Calculated properties

formula	space group	system	experiment	theory	remark	result
MgHgO2	R-3m	at 16 GPa	-	evGW0@r2SCAN	-	calculated Eg^dir 3.425 eV
SrInSn	P63mc	-	-	DFT-r2SCAN	-	volumetric mass density 5.832 g cm⁻³; average nearest-neighbour interatomic distance 3.200 Å; length of lattice vector a 5.258 Å; c lattice constant 7.638 Å; mean bond length between the In site and its 10 nearest neighbours 3.412 Å
TaPtAl	Imma	-	-	DFT-PBEsol	-	lowest optical-branch frequency at the BZ center (negative for an imaginary mode) 57.28 cm^-1
AuZn2Ge	P63/mmc	-	-	DFT (LDA)	doubtful: it includes the strain energy of another functional's geometry	formation energy per atom 0.15 eV/atom
Sc2InAl2N5	No. 12	-1% biaxial strain in the (001) plane	-	HISS	-	calculated Eg^dir 3.896 eV
zinc blende BeO	-	-3% biaxial strain in the (001) plane	-	DFT-r2SCAN	-	strain energy per atom 16.40 meV/atom; average in-plane stress (tensile positive) -12.92 GPa
GaAlP2	Cm	on the lattice of GaAlAs2	-	DFT-r2SCAN	without LO-TO splitting	maximum zone-center phonon frequency (no LO-TO splitting) 383 cm^-1
Mg2HfIn	No. 123	-	-	DFT-HSE06	-	lowest optical-branch frequency at the BZ center (negative for an imaginary mode) 116.7 cm^-1
Sr2FeO2F2	No. 139	-	-	BLYP+SOC	-	density of electronic states g(E) within roughly 0.2 eV on either side of the Fermi level 0.343 states/eV per atom; largest single-site spin moment (m_max) 2.896 μB; maximum absolute local orbital moment 0.047 μB
TaSe2	No. 194	-	plasma energy 0.746 eV (along c, from the spectral weight below 2,000 cm⁻¹, by infrared reflectivity, on a single crystal), plasma energy 0.746 eV (single crystal, along c, polarised reflectivity)	DFT-r2SCAN	-	density of electronic states g(E) within roughly 0.2 eV on either side of the Fermi level 0.559 states/eV per atom; Drude ħω_p (rms average over x, y and z) 4.028 eV; Drude plasma frequency for light polarized in the basal plane 4.854 eV; ħω_p,c 1.247 eV; ρ × λ (directional average) 16.71 10⁻¹⁶ Ω m²; ρ0λ within the basal plane 11.69 10⁻¹⁶ Ω m²
Rb2NaTa3O9	No. 164	-	-	DFT (LDA)	-	formation energy per atom -2.98 eV/atom
Al3P2N	I-4m2	-	-	DFT-PBEsol	-	volumetric mass density 2.643 g cm⁻³; average nearest-neighbour interatomic distance 2.163 Å; length of lattice vector a 3.640 Å; c lattice constant 14.88 Å; mean bond length between the N site and its 4 nearest neighbours 2.009 Å